zircon erbium orthovanadate by PBE+D3 → isotropic shear modulus 53.1 GPa, isotropic Young's modulus 142 GPa, isotropic Poisson's ratio 0.333, elastic constant C11 259 GPa, elastic constant C12 52.3 GPa, elastic constant C13 88.1 GPa; vs measured: C11 256.6 GPa (Brillouin scattering), C12 53 GPa (Brillouin scattering), C13 79 GPa (Brillouin scattering)
BaGa4Se7 (space group Pc) by AM05 → volume 26.6 Å³/atom; vs measured: volume 26.01 Å³/atom (93 K, diffraction)
Na2Zn3(SeO3)4 (space group C2/c, monoclinic) by r²SCAN0 → calculated least direct gap 6.41 eV
ZnCo2O4 (space group Fd-3m) by hybrid DFT (HSE06) (remark: without LO-TO splitting) → highest zone-center phonon frequency 749 cm-1; vs measured: ZnCo2O4 (Fd-3m): highest zone-centre phonon 717.8 cm⁻¹ (film, resonance Raman)